formula; space group; case; method; result; expt.
K2CuAs; Cmcm, no. 63; -; DFT (PBE); "lattice constant a 10.14 Å; lattice constant b 7.626 Å; lattice constant c 5.954 Å"; -
Pb5S4Se; R-3m; -; DFT (PBEsol); "lattice constant a 4.201 Å; lattice constant c 51.45 Å; density 7.875 g/cm³; mean distance to the nearest neighbour 2.962 Å; shortest distance between two atoms 2.953 Å"; -
GeSiC2; R3m; -; DFT (PBE); "lattice constant a 3.172 Å; lattice constant c 16.26 Å"; -
rock-salt ZrN; Fm-3m, no. 225; -; DFT (PBEsol); lattice constant a 4.555 Å; a = 4.56 Å (NaCl type)
SnGe3Si2N8; Pm, no. 6; substitutional Sb impurity at the Si site (SbSi) (site 1 of 2), 1 in 4; DFT (PBEsol); "lattice constant a 8.012 Å; lattice constant b 3.155 Å; lattice constant c 8.218 Å; mean distance from the doped site to its 4 nearest neighbours 2.041 Å; change in volume per atom 3.861 %"; -
β-GaS; -; substitutional Ge impurity at the Ga site (GeGa), under +0.8% of biaxial strain in the (0001) plane, 1 in 16; PBE+D3(BJ); "lattice constant a 3.617 Å; lattice constant c 15.47 Å; mean distance from the doped site to its 4 nearest neighbours 2.450 Å; change in volume per atom 0.120 %"; -
ZrTa2WC4; Cmmm, no. 65; substitutional Nb impurity at the W site (NbW), 1 in 4; DFT (PBE); "lattice constant a 6.373 Å; lattice constant b 9.015 Å; lattice constant c 3.188 Å; mean distance from the doped site to its 6 nearest neighbours 2.228 Å; change in volume per atom 0.484 %"; -
Ge2Si; P3m1, no. 156; substitutional As impurity at the Ge site (AsGe) (next to 3 Ge and 1 Si), under +4.5% of biaxial strain in the (0001) plane ({111} on the underlying cubic axes), 25% As; DFT (PBEsol); "lattice constant a 4.138 Å; lattice constant c 9.277 Å; mean distance from the doped site to its 4 nearest neighbours 2.473 Å; change in volume per atom -2.503 %"; -
Ga3AlN4; P-43m; Si substituting for Al, 1 in 4; r2SCAN meta-GGA; "lattice constant a 4.470 Å; mean distance from the doped site to its 4 nearest neighbours 1.780 Å; change in volume per atom -0.069 %"; -
Li3Ga2; R-3m, no. 166; substitutional Sn impurity at the Ga site (SnGa), 1 in 14; DFT (PBEsol); "lattice constant a 4.365 Å; lattice constant c 13.88 Å; mean distance from the doped site to its 14 nearest neighbours 2.941 Å; change in volume per atom 1.770 %"; -
NbO; Pm-3m, no. 221; substitutional Sb impurity at the Nb site (SbNb), 8.33% Sb; DFT (PBE); "lattice constant a 4.271 Å; mean distance from the doped site to its 4 nearest neighbours 2.290 Å; change in volume per atom 2.663 %"; -
CdHgZn2Se2S2; Pm, no. 6; -; DFT (PBEsol); "lattice constant a 6.985 Å; lattice constant b 4.043 Å; lattice constant c 7.073 Å"; -
CuZnSe2; R3m, no. 160; -; DFT (PBEsol); "lattice constant a 3.891 Å; lattice constant c 19.23 Å"; -
BaCdAsF; P4/nmm, no. 129; -; DFT-LDA; "lattice constant a 4.333 Å; lattice constant c 9.246 Å"; a = 4.401 Å (powder)
Ge3Si3N8; Pm; -; DFT (PBEsol); "lattice constant a 7.844 Å; lattice constant b 3.006 Å; lattice constant c 7.872 Å; β of the conventional cell 119.6 °"; -
B1 RbBr; -; substitutional S impurity at the Br site (SBr), 6.25% S; r2SCAN meta-GGA; "lattice constant a 6.920 Å; mean distance from the doped site to its 6 nearest neighbours 3.440 Å; change in volume per atom -0.296 %"; -
ordered In0.2Ga0.8As; Cm, no. 8; -; DFT (PBE); "lattice constant a 7.164 Å; lattice constant b 4.139 Å; lattice constant c 17.11 Å"; -
AgIn3; P63/mmc, no. 194; substitutional Co impurity at the Ag site (CoAg), 1 in 6; DFT (PBEsol); "lattice constant a 8.833 Å; lattice constant c 3.009 Å; mean distance from the doped site to its 8 nearest neighbours 2.757 Å; change in volume per atom -2.389 %"; -
Ti2PtNiSi2; Pmn21, no. 31; substitutional Ag impurity at the Pt site (AgPt), 1 in 4; r2SCAN meta-GGA; "lattice constant a 3.722 Å; lattice constant b 6.251 Å; lattice constant c 7.223 Å; mean distance from the doped site to its 12 nearest neighbours 2.730 Å; change in volume per atom 0.734 %"; -
WMoS2Te2; Pm, no. 6; -; PBE+D3(BJ); "lattice constant a 5.975 Å; lattice constant b 3.297 Å; lattice constant c 13.05 Å; density 7.789 g/cm³; mean distance to the nearest neighbour 2.521 Å; β of the conventional cell 96.29 °"; -
Ag; Fm-3m, no. 225; -; DFT (PBEsol); lattice constant a 4.056 Å; a = 4.08 Å (cubic, 300 K)
Hf5NbC6; P-3m1, no. 164; substitutional W impurity at the Nb site (WNb), 1 in 4; r2SCAN meta-GGA; "lattice constant a 3.256 Å; lattice constant c 15.96 Å; mean distance from the doped site to its 6 nearest neighbours 2.236 Å; change in volume per atom -0.434 %"; -
Ge5Si; P-3m1, no. 164; substitutional In impurity at the Ge site (InGe) (site 3 of 5), 3.33% In; r2SCAN meta-GGA; "lattice constant a 3.971 Å; lattice constant c 19.80 Å; mean distance from the doped site to its 4 nearest neighbours 2.579 Å; change in volume per atom 1.187 %"; -
WMo2; Fmmm, no. 69; -; DFT (PBEsol); "lattice constant a 3.139 Å; lattice constant b 4.448 Å; lattice constant c 13.30 Å; density 13.44 g/cm³; mean distance to the nearest neighbour 2.713 Å; shortest distance between two atoms 2.709 Å"; -